DFT results

PET-MAD-S 1.6 (machine-learned potential) gives Si$_{2}$C (space group C222$_{1}$, #20) an enthalpy of mixing ΔH$_{mix}$ with respect to pure P43212 silicon and P43212 carbon of -75.14 meV/atom.
DFT-PBE gives the point defect Te$_{Cl}$ in TlCl (space group Fm$\bar{3}$m, #225) (1-in-16 replacement) a net spin magnetisation per cell of 0.997 Bohr magnetons and a largest local spin magnetic moment μ$_{spin}$ of 0.301 Bohr magnetons.
PBEsol+D3(BJ) predicts that the (101) surface of rutile GeO$_{2}$ (space group P4$_{2}$/mnm, #136) (film thickness 4.8 Å) has a conduction band minimum below the vacuum level of 4.71 eV.
DFT-PBEsol predicts that the point defect Bi$_{Si}$ (next to 5 Ge and 5 W) in WGeSi (space group Cm, #8) (1-in-12 replacement) has a ΔE$_{sub}$ of 3.57 eV.
LDA (VWN) gives the point defect Br$_{S}$ in 1T-NbS$_{2}$ (space group P$\bar{3}$m1, #164) (biaxial ε$_{∥}$ = +1% on (0001), doping level 1/18) a D(E) averaged from about 0.4 eV below to about 0.4 eV above E$_{F}$ of 0.403 states/eV per atom.
Stillinger-Weber (force field) gives the (11$\bar{2}$0) surface of Zn$_{2}$HgCd$_{2}$S$_{5}$ (space group R3m, #160) (film thickness 8.1 Å) a specific surface energy of 0.92 J m⁻².
DFT-PBEsol gives Mg4SnGeSi2N8 (space group P1) a calculated electronic band gap of 2.78 eV.
DFT-PBE predicts that the (0001) surface of hexagonal close-packed Ru (film thickness 8.5 Å) (remark: doubtful: it includes the strain energy of another functional's geometry) has a specific surface energy of 2.66 J m⁻².
DFT-PBEsol gives the point defect Nb$_{Hf}$ in Hf$_{2}$CO (space group R$\bar{3}$m, #166) (1-in-14 replacement) a D(E) averaged from about 0.4 eV below to about 0.4 eV above E$_{F}$ of 0.284 states/eV per atom.
PET-OMAD-S (machine-learned potential) predicts that the (11$\bar{2}$0) surface of B$_{2}$NP (space group P3m1, #156) (film thickness 4.3 Å) has a specific surface energy of 0.72 J m⁻².
DFT-HSE06 gives a sheet of WSe2 an ionization energy of 5.51 eV.
SevenNet-l3i5 (machine-learned potential) gives the (010) surface of TiSiO$_{4}$ (space group Cmmm, #65) (film thickness 12.7 Å) a specific surface energy of 0.84 J m⁻².
Measurements on CuLiS (phase not stated) find an optical gap of 2.5 eV (forbidden direct transition assumed, sputtered film, optical transmission and reflection). DFT-HSE06 predicts that CuLiS (space group P4$_{2}$/mmc, #131) has a calculated electronic band gap of 1.81 eV.
DFT-PBE predicts that thiospinel Ti$_{2}$LiS$_{4}$ has an E$_{form}$ of -1.38 eV per atom.
DFT-PBEsol predicts that MgAg (space group R-3m) has a D(E) averaged from about 0.4 eV below to about 0.4 eV above E$_{F}$ of 0.310 states/eV per atom.
DFT-r2SCAN gives V2TaNbS8 (space group Immm) (remark: doubtful: it includes the strain energy of another functional's geometry) a ΔH$_{mix}$ relative to VNbS$_{4}$ (Cmmm) and VTaS$_{4}$ (Cmmm) of 16.16 meV/atom.
DFT-PBEsol predicts that the (001) surface of pyrite-type PdSb$_{2}$ (film thickness 13.1 Å) has an E$_{vac}$ − E$_{F}$ of 4.50 eV.
PBE+D3(BJ) gives a two-dimensional (2D) nanosheet of Zr$_{2}$S$_{2}$SeTe (space group Pm, #6) (layer count 2) an E$_{vac}$ − E$_{F}$ of 4.92 eV.
In the lab, bulk MgO (rock-salt, Fm-3m) shows a band gap of 7.8 eV (approximate). DFT-HSE06 gives the (11-20) surface of wurtzite MgO (space group P63mc) (13.2 Å film) a calculated minimum direct band gap of 4.695 eV.
DFT-PBE predicts that Nb2Mo3W (space group P3m1) has a calculated electronic band gap of 0.00 eV.
DFT (LDA) gives MoWS$_{2}$Se$_{2}$ (space group Pm, #6) a hole effective mass (harmonic mean over directions) of 0.864 m_e.
DFT-PBEsol gives the (100) surface of NbTiO$_{4}$ (space group Cmmm, #65) (film thickness 9.9 Å) a D(E) averaged from about 0.2 eV below to about 0.2 eV above E$_{F}$ of 0.440 states/eV per atom.
HSE06@PBE predicts that ZrHf$_{4}$Se$_{10}$ (space group C2/m, #12) has a calculated minimum direct band gap of 1.321 eV.
DFT-PBEsol predicts that WCrAl10 (space group P312) has a D(E) averaged from about 0.4 eV below to about 0.4 eV above E$_{F}$ of 0.250 states/eV per atom.
PBE+D3(BJ) predicts that the (010) surface of AlIn$_{2}$PAs$_{2}$ (space group Cm, #8) (film thickness 8.2 Å) has an ionization energy of 5.18 eV.
In the lab, SnSe (orthorhombic (GeS-type, Pnma)) shows an electron affinity of 4.03 eV ((100) face, photoemission plus optical absorption). DFT (LDA) gives a two-dimensional (2D) nanosheet of alpha-SnSe (layer count 3) (remark: doubtful: the k-points may have missed a band edge, or a crossing of bands) a conduction band minimum below the vacuum level of 3.93 eV.
DFT-PBEsol gives the point defect Cl$_{S}$ in HgCdSTe (space group R3m, #160) (1-in-7 replacement) an a-axis length of 4.452 Å, a unit-cell parameter c of 21.31 Å, a ⟨d$_{NN}$⟩ (dopant site, 4-fold coordination) of 3.028 Å and an atomic volume change ΔΩ/Ω$_{0}$ of 2.718 %.
DFT-r2SCAN gives GaAl$_{3}$In$_{2}$Y$_{2}$O$_{12}$ (space group R3, #146) a m$_{e}$* of 0.37 m_e.
HSE06@PBE predicts that the (100) surface of Te8Se (space group C2) (3.7 Å film) has an ionization energy of 5.34 eV.
r²SCAN+D3(BJ)-ATM gives Zr$_{2}$S$_{3}$O (space group Pmc2$_{1}$, #26) a volume of 15.9 Å³/atom.
DFT-PBEsol predicts that Al$_{2}$PbO$_{4}$ (space group Ama2, #40) has a m$_{e}$* of 0.97 m_e.
DFT-PBE gives the neutral point defect V$_{O}$ (next to 1 Si) in MgSiO$_{3}$ (space group C2/m, #12) (30-atom supercell, elemental reference states) (remark: doubtful: it includes the strain energy of another functional's geometry) an E$_{form}$ of 5.42 eV.